- As1 Li6 Sb1 (space group P4/mmm), 1:1 superlattice: DFT-PBEsol (remark: doubtful) mean electronic relative permittivity 9.529, long-wavelength refractive index (mean over directions) 3.087
- S1 Se1 Zr1 (space group P3m1), +3% equibiaxial strain in (0001): r2SCAN+D3(BJ) volume 25.2 Å³ per atom
- P3 Sn1 (space group Pmm2), with the lattice vectors of SnAs3: DFT-HSE06 (remark: doubtful) mean Fermi velocity 7.921 10⁵ m/s
- Ag1 Sb1 Yb1 (space group F-43m): DFT-r2SCAN volume 25.6 Å³ per atom [measured: Ag1 Sb1 Yb1 (Pnma): volume = 24.57 Å³/atom (diffraction)]